## tetragonal intermetallic Nb3Al2 (P4/mbm, tetragonal), at 10 GPa
r2SCAN results
volume per atom: 16.2 Å3/atom

## iridium, +3% biaxial strain in the (110) plane
MEAM (force field) results
volume per atom: 14.8 Å3/atom
measured: unstrained Ir (Fm-3m): volume 14.15 Å³/atom (diffraction)

## MnAlGe (I4mm)
vdW-DF2 results
volume per atom: 14.2 Å3/atom
measured: MnAlGe (P4/nmm): volume 15.15 Å³/atom (diffraction)

## orthorhombic hafnium cobalt germanide HfCoGe (Pnma, orthorhombic), -2.4% biaxial strain in the (001) plane
MACE-MPA-0 (machine-learned potential) results
volume per atom: 15.0 Å3/atom

## tetragonal strontium magnesium gold silicide SrMgAuSi2 (I-4m2, tetragonal)
MACE-MPA-0 (machine-learned potential) results
volume per atom: 20.8 Å3/atom

## trigonal sodium manganese vanadium fluoride NaMnVF6 (P312, trigonal)
r2SCAN results
volume per atom: 13.1 Å3/atom

## rhombohedral Ti3NbC2N2 (R-3m, rhombohedral), at 6 GPa
r2SCAN results
volume per atom: 9.9 Å3/atom

## orthorhombic ordered In0.2Al0.8P0.8Sb0.2 (Imm2, orthorhombic)
SevenNet-l3i5 (machine-learned potential) results
volume per atom: 23.5 Å3/atom

## C2HgN2O2 (Cmce)
r2SCAN+D3(BJ) results
volume per atom: 15.0 Å3/atom

## WSn3S5Se3 (Cm)
PBEsol results
volume per atom: 24.0 Å3/atom

## trigonal LaMnSbO6 (P312, trigonal), +1% biaxial strain in the (0001) plane
rVV10+U results
volume per atom: 13.8 Å3/atom

## NbNi3 (P21/m)
PBEsol results
volume per atom: 11.9 Å3/atom
measured: NbNi3 (Pmmn): volume 12.32 Å³/atom (diffraction)

## rhombohedral intermetallic V3W3RhGa (R3, rhombohedral)
PET-OMat-S (machine-learned potential) results
volume per atom: 14.6 Å3/atom

## VNi5Cu2 (I4/mmm), +1.2% biaxial strain in the (001) plane
r2SCAN results
volume per atom: 11.0 Å3/atom

## hcp Ru (P63/mmc), +0.8% biaxial strain in the (0001) plane
PBEsol results
volume per atom: 13.5 Å3/atom
measured: unstrained Ru (P63/mmc): volume 13.57 Å³/atom (diffraction)

## La2Sb (I4/mmm)
revTPSS results
volume per atom: 32.0 Å3/atom
measured: volume 32.32 Å³/atom (diffraction)